Calculated properties

Crystal, Symmetry, System, Method, Remark, Result, expt.
Ti3MoAl8, "Imm2, No. 44", -, MACE-MPA-0 (machine-learned potential), without LO-TO splitting, maximum zone-center phonon frequency (no LO-TO splitting) 352 1/cm, -
wurtzite InAs, P63mc, -0.5% biaxial strain in the (11-20) plane, PBEsol, without LO-TO splitting, maximum zone-center phonon frequency (no LO-TO splitting) 212 1/cm, "InAs (P63mc): highest zone-centre phonon = 217.2 cm⁻¹ (nanostructure, 78 K, Raman scattering)"
body-centered cubic Sn, -, -, PBE+D2, -, DOS within ~0.2 eV of EF 0.599 states/eV per atom; mean Fermi velocity ⟨vF⟩ 14.32 10⁵ m/s; ΔE with respect to the β-tin structure -0.420 meV atom⁻¹, -
NbWCN, "Pmma, No. 51", -3% biaxial strain in the (001) plane, PBE, -, mean atomic volume 10.1 Å3/atom, -
CsHgBr3, Pm-3m, -, PBEsol, -, Voigt–Reuss–Hill shear modulus 10.15 GPa; Hill Young's modulus EH 27.23 GPa; elastic stiffness coefficient c11 48.31 GPa; elastic stiffness coefficient c12 18.98 GPa; elastic stiffness coefficient c44 7.90 GPa; VRH Poisson's ratio 0.342, -
hexagonal close-packed Pt, -, -, PBE, -, mean atomic volume 15.7 Å3/atom, Pt (Fm-3m): volume = 15.08 Å³/atom (diffraction)
HfZr3O8, Pmm2, -, SevenNet-0 (machine-learned potential), -, enthalpy of formation -3.38 eV atom⁻¹, -
Co3NiSi4, "R3, No. 146", "-3% biaxial strain in the (0001) plane, other dimensions held", WC, -, DOS within ~0.2 eV of EF 0.380 states/eV per atom, -